{"formula": "Sb₂Se₅Sn₂", "sg": "#8", "xc": "DFT (r2SCAN)", "energy of formation [eV per atom]": -0.3, "measured": "Sb2Se5Sn2 (phase not stated): formation enthalpy -338.6 kJ/mol (298 K, EMF)"}
{"formula": "ordered Ge₀.₁₈₇₅Si₀.₈₁₂₅", "sg": "#8", "case": "+1.6% biaxial strain parallel to (001), zero out-of-plane strain", "xc": "GFN1-xTB (tight binding)", "hole mass (harmonic mean over directions) [m_e]": 0.278, "energy relative to the unstrained cell [meV/atom]": 6.445, "mean in-plane stress, positive in tension [GPa]": 2.747}
{"formula": "CoPt7Ni6", "sg": "C2/m", "case": "+1.5% uniaxial strain along [001], other dimensions held", "xc": "MACE-MPA-0 (machine-learned potential)", "energy relative to the unstrained cell [meV/atom]": 3.020, "uniaxial stress, positive in tension [GPa]": 4.697}
{"formula": "LaSn₃", "sg": "#221", "case": "in the unit cell of LaPb₃", "xc": "DFT (PBEsol)", "lowest optical phonon at the zone centre (negative if imaginary) [cm⁻¹]": 40.42}
{"formula": "Cs2TiF6", "sg": "P-3m1", "case": "+1.5% biaxial strain in the (0001) plane", "xc": "DFT (PBEsol)", "lowest optical phonon at the zone centre (negative if imaginary) [cm⁻¹]": 48.94, "mean electronic relative permittivity": 2.459, "long-wavelength refractive index (mean over directions)": 1.568, "birefringence (extraordinary less ordinary index)": -0.034}
{"formula": "FeMnNiPt", "sg": "#99", "case": "biaxially strained by -0.8% in the (110) plane", "xc": "DFT (PBEsol)", "volume [Å³ per atom]": 12}
{"formula": "clausthalite (PbSe)", "xc": "PET-OMAD-S (machine-learned potential)", "volume [Å³ per atom]": 28, "measured": "volume 28.67 Å³/atom (298 K, diffraction)"}
{"formula": "Ba₂FeO₆Ta", "sg": "#123", "xc": "DFT (PBE)", "remark": "not the ground state", "lattice constant a [Å]": 4.026, "lattice constant c [Å]": 8.488, "density [g/cm³]": 7.331, "mean distance to the nearest neighbour [Å]": 2.158, "shortest distance from Ta to its first shell of neighbours [Å]": 1.981, "longest distance from Ta to its first shell of neighbours [Å]": 2.013}
{"formula": "BaGeHf", "sg": "#129", "xc": "DFT (PBE)", "density [g/cm³]": 6.256, "mean distance to the nearest neighbour [Å]": 3.015, "lattice constant a [Å]": 4.456, "lattice constant c [Å]": 10.39, "mean distance from the Hf site to its 4 nearest neighbours [Å]": 2.776}
{"formula": "MgV2O6", "sg": "C2/m", "case": "at 8 GPa", "xc": "HSE03", "calculated smallest direct gap [eV]": 3.608}
{"formula": "high-temperature clinoenstatite (MgO₃Si)", "sg": "#15", "xc": "DFT (PBE)", "mean electron mass [electron masses]": 0.43}
{"formula": "Li2MnOF4", "sg": "Cmc21", "xc": "PBE+U", "energy of formation [eV per atom]": -2.7}